HSE06 predicts that cubic KBa$_{2}$IO$_{6}$ (Fm$\bar{3}$m) has a calculated least direct gap of 4.97 eV.
HSE06 gives Ba4N2HBr (R-3m) a calculated least direct gap of 2.05 eV.
HSE06 predicts that rock-salt BaTe (Fm-3m) has a calculated least direct gap of 2.75 eV and a calculated band gap with spin-orbit coupling of 2.05 eV.
HSE06 gives monoclinic Ag$_{5}$Hg$_{4}$P$_{8}$Cl$_{5}$ (C2/m) a calculated least direct gap of 2.25 eV and a calculated band gap with spin-orbit coupling of 1.96 eV.
PBE0 predicts that CuCrS2 (R3m) has a calculated least direct gap of 3.01 eV, a density of 4.52 g/cm³ and an energy above competing phases of -39 meV/atom. In experiments on CuCrS2 (R3m), the smallest direct gap is 1.21 eV (nanostructure, UV-vis-NIR absorption).
HSE06 gives monoclinic TlSrF$_{5}$ (C2/c) a calculated least direct gap of 4.94 eV.
HSE06 gives tetragonal CuNbF$_{6}$ (P4$_{2}$/mcm) a calculated least direct gap of 2.06 eV.
HSE06+D3 predicts that monoclinic GeSeS (P2$_{1}$/c) has a calculated least direct gap of 2.87 eV, a calculated band gap with spin-orbit coupling of 2.47 eV, a density of 4.15 g/cm³ and an energy above competing phases of 6 meV/atom. As measured, GeSeS (β) has a density of 3.6 g/cm³ (after shock compression).
r2SCAN+U gives cubic CaFe$_{3}$Ti$_{4}$O$_{12}$ (Im$\bar{3}$) a calculated least direct gap of 1.60 eV.
HSE06 gives tetragonal MgCdO$_{2}$ (I4$_{1}$/amd) a calculated least direct gap of 3.49 eV and a calculated band gap with spin-orbit coupling of 2.03 eV.
HSE06 predicts that cubic Na$_{2}$Sn$_{2}$O$_{3}$ (I2$_{1}$3) has a calculated least direct gap of 0.65 eV and a calculated band gap with spin-orbit coupling of 0.49 eV.
HSE06 predicts that monoclinic Ba$_{2}$P$_{7}$Cl (P2$_{1}$/m) has a calculated least direct gap of 2.62 eV.
HSE06 predicts that Mg3MoN4 (I-42m) has a calculated least direct gap of 3.86 eV.
HSE06 gives monoclinic NaBaI$_{3}$ (P2$_{1}$/c) a calculated least direct gap of 4.67 eV.
HSE06 predicts that monoclinic Cs$_{3}$FeO$_{3}$ (P2$_{1}$/c) has a calculated least direct gap of 3.51 eV.
HSE06 gives monoclinic La$_{5}$O$_{2}$NS$_{4}$ (C2/m) a calculated least direct gap of 2.78 eV, a density of 5.46 g/cm³ and an energy above competing phases of 5 meV/atom.
HSE06 gives stannite Ag$_{2}$CdGeSe$_{4}$ (I$\bar{4}$2m) a calculated least direct gap of 0.88 eV, a density of 5.58 g/cm³ and an energy above competing phases of -2 meV/atom.
HSE06 gives Al4C2SeS (I-4) a calculated least direct gap of 2.28 eV.
HSE06 gives monoclinic Na$_{2}$La(CO$_{3}$)(PO$_{4}$) (P2$_{1}$/m) a calculated least direct gap of 6.03 eV.
HSE06 predicts that monoclinic La$_{2}$CuS$_{4}$ (P2$_{1}$/c) has a calculated least direct gap of 2.47 eV and a calculated band gap with spin-orbit coupling of 2.46 eV.
HSE06 gives orthorhombic Sr(OH)F (strontium hydroxyfluoride) (Pmn2$_{1}$) a calculated least direct gap of 6.45 eV.
HSE06 predicts that trigonal AgMgFeF$_{6}$ (P$\bar{3}$1c) has a calculated least direct gap of 3.79 eV, a density of 3.94 g/cm³ and an energy above competing phases of 20 meV/atom.
HSE06 gives hexagonal Ca(OH)Cl (calcium hydroxychloride) (P6$_{3}$mc) a calculated least direct gap of 6.90 eV.
r2SCANh gives monoclinic AgFeF$_{5}$ (C2/c) a calculated least direct gap of 2.43 eV, a density of 4.33 g/cm³ and an energy above competing phases of 11 meV/atom.